Computed values

* Hf3RhCo2Al3 [P-62m]: hybrid DFT (HSE06) (remark: doubtful: it relaxed to a cell whose proportions differ from the given one's by over 8%) mean atomic volume 15.7 Å3/atom
* Nb3Au [Pm-3n], +1.5% uniaxial strain along [001]: PET-OMat-S (machine-learned potential) mean atomic volume 18.1 Å3/atom; vs experiment: unstrained Nb3Au (Pm-3n): volume 17.56 Å³/atom (diffraction)
* tetragonal SrTiO3, +1.5% biaxial strain parallel to (110): hybrid DFT (HSE06) mean atomic volume 12.1 Å3/atom; vs experiment: unstrained SrTiO3 (I4/mcm): volume 11.84 Å³/atom (diffraction)
* SeO2 [Pmc21], +1% biaxial strain parallel to (010): r2SCAN+D3(BJ) mean atomic volume 14.2 Å3/atom; vs experiment: unstrained SeO2 (P42/mbc): volume 14.65 Å³/atom (173 K, diffraction)
* OF2 [Pnma]: r2SCAN+D3(BJ) (remark: doubtful: the pseudopotential, basis or grid may have caused an error) mean atomic volume 13.1 Å3/atom
* HfZr3Zn2Al6 [R3m]: PET-OMat-S (machine-learned potential) mean atomic volume 17.4 Å3/atom
* CuS [F-43m]: PET-MAD-S 1.6 (machine-learned potential) mean atomic volume 17.2 Å3/atom; vs experiment: CuS (P63/mmc): volume 16.96 Å³/atom (295 K, diffraction)
* Pb2Hg2SeTe3 [R-3m]: DFT (PBEsol) mean atomic volume 28.9 Å3/atom
* NaGaSi [P4/nmm]: DFT (PBEsol) mean atomic volume 20.6 Å3/atom
* Rh5RuAl6 [Cmmm]: SevenNet-l3i5 (machine-learned potential) mean atomic volume 13.5 Å3/atom
* Cu2NbVO6 [R3]: DFT (r2SCAN) mean atomic volume 10.6 Å3/atom
* BaMo2O5 [C2/m]: PET-OMat-S (machine-learned potential) mean atomic volume 14.3 Å3/atom